Simulation summary

| Crystal | Symmetry | Theory | Result | experimental value |
|---|---|---|---|---|
| As3Cd4K | R-3m | PBE | volume 27.4 Å³ per atom | volume = 25.91 Å³/atom (200 K, diffraction) |
| GeIr2Mg2 | C2/c | r2SCAN | net magnetic moment 0.00 μB per atom | - |